Computed values

Cu2ZnSiS4 (Pmn21) by DFT-HSE06 → theoretical band gap 2.6 eV [measured: band gap = 3.04 eV (orthorhombic, wurtzite-derived)]
Li2CN2 (I4/mmm) by DFT-HSE06 → theoretical band gap 4.9 eV
K4ThO4 (potassium thorium oxide) (P-1) by DFT-HSE06 → theoretical band gap 3.1 eV
InSbS3 (Pnma) by HSE06+D3 → theoretical band gap 2.0 eV
ordered InSe0.75S0.25 (Cm) by DFT-HSE06 → theoretical band gap 1.3 eV
Cd3Nb2O8 (cadmium niobium oxide) (Cmce) by DFT-HSE06 → theoretical band gap 4.7 eV
Ag-Ga compound Ag4Ga (P2_1/m) by DFT-r2SCAN → theoretical band gap 0.0 eV
LaBiO3 (lanthanum bismuth oxide) (R3c) by DD-RSH-CAM with spin-orbit coupling → theoretical band gap 4.7 eV
Tb2Rh2Ge (C2/c) by DFT-r2SCAN (remark: 4f levels left out) → theoretical band gap 0.0 eV
AgZnGaTe3 (silver zinc gallium telluride) (Cm) by DFT-r2SCAN → theoretical band gap 0.5 eV
In4PS3 (I4/mmm) by r2SCAN+rVV10 → theoretical band gap 0.0 eV
Hg2GeSe4 (I-4) by DD-RSH-CAM with spin-orbit coupling → theoretical band gap 1.3 eV [measured: band gap = 1.17 eV (powder, UV-vis diffuse reflectance)]
Ca2SF2 (P-3m1) by DFT-HSE06 → theoretical band gap 4.8 eV
Ba2CuCr2F14 (barium copper chromium fluoride) (C2/c) by r2SCAN+U → theoretical band gap 0.4 eV
ZnSbO3 (R3) by DFT-HSE06 → theoretical band gap 2.3 eV
SrCuScTe3 (strontium copper scandium telluride) (Cmcm) by DFT-HSE06 → theoretical band gap 0.9 eV
W2MoMn3B4 (Amm2) by DFT-r2SCAN → theoretical band gap 0.0 eV
Bi3InSe6 (bismuth indium selenide) (R3m) by DFT-HSE06 → theoretical band gap 0.8 eV [measured: Bi1.5In0.5Se3 (alloy, R-3m): band gap = 0.6 eV (film, optical)]
La2Pt2O7 (lanthanum platinum oxide) (Fd-3m) by DFT-HSE06 → theoretical band gap 2.5 eV
stannite-type Cu2CdGeTe4 by r2SCAN+rVV10 → theoretical band gap 0.2 eV
Y3VO6 (yttrium vanadium oxide) (Ibca) by DFT-HSE06 → theoretical band gap 2.9 eV
Cu2GaAlSe2S2 (C2) by B3LYP → theoretical band gap 2.3 eV
As2S3O12 (P2_1/c) by HSE06+D3 → theoretical band gap 6.6 eV
Mg2ZnS3 (magnesium zinc sulfide) (Cmc2_1) by r2SCAN+rVV10 → theoretical band gap 3.7 eV